First-principles data

Crystal, Symmetry, System, Method, Volume [Å³/atom], lab value
IrCo, "R-3m, No. 166", uniaxial strain ε = +2.4% along [0001], MACE-MPA-0 (machine-learned potential), 13.2, -
Pt2Ni2GeSi3, "Pm, No. 6", (010) in-plane biaxial strain of -2.4%, PBEsol, 13.5, -
BaCaTi2O6, "P4/mmm, No. 123", -, PBE, 12.3, -
Cu3Au-type Pt3Sn, -, -, r2SCAN, 16.3, volume 16.00 Å³/atom (diffraction)
HgZnTe2, "R3m, No. 160", -, PBE, 33.1, -
chalcopyrite AgAlS2, -, -, PBE, 21.6, volume 20.80 Å³/atom (diffraction)
Cs2Li4Fe2O5, "P21/c, No. 14", -, PBE+U, 17.5, -
Zn5STe4, "R3m, No. 160", (0001) in-plane biaxial strain of +1.2%, PET-OMat-S (machine-learned potential), 28.1, -
SnSi3, "R3m, No. 160", (0001) in-plane biaxial strain of +4.5%, PBEsol, 25.0, -
bcc Al, -, -, PET-MAD-S 1.6 (machine-learned potential), 16.2, Al (Fm-3m): volume 16.41 Å³/atom (diffraction)
CsPbBr2I, "Amm2, No. 38", uniaxial strain ε = -1.5% along [100], PBEsol, 43.2, -
CoNi3Si8, "C2/m, No. 12", (100) in-plane biaxial strain of +1%, PBEsol, 13.0, -
tetragonal Nb4N3, -, (100) in-plane biaxial strain of +1%, PET-OMat-S (machine-learned potential), 12.4, -
Co3O4, Fd-3m, -, PBE, 9.5, volume 9.37 Å³/atom (diffraction)
InGaAlSb3, "P3m1, No. 156", -, PBE, 32.2, -
CdCuSSe, "P3m1, No. 156", pressure: 4 GPa, PBEsol, 20.5, -
zinc-blende InP, "F-43m, No. 216", -, PBEsol+D3, 25.4, volume 25.41 Å³/atom (diffraction)
LaCeBr6, "P-6, No. 174", uniaxial strain ε = +2% along [11-20], PET-OMat-S (machine-learned potential), 32.4, -
Ag2PdO2, "Immm, No. 71", pressure: 4 GPa, PBE, 13.6, Ag2PdO2 (Immm) at ambient pressure: volume 13.56 Å³/atom (diffraction)
pyrite-type RuS2, -, -, PBEsol, 14.5, volume 14.72 Å³/atom (diffraction)
rock-salt SnTe, -, -, LDA, 30.1, volume 31.45 Å³/atom (diffraction)
In2NSb, "P-4m2, No. 115", -, LDA, 22.7, -
Sn2CdZnO4, "Pm, No. 6", -, PBE, 16.9, -
SmPtSi3, "I4mm, No. 107", (001) in-plane biaxial strain of -1.5%, PBE, 17.7, -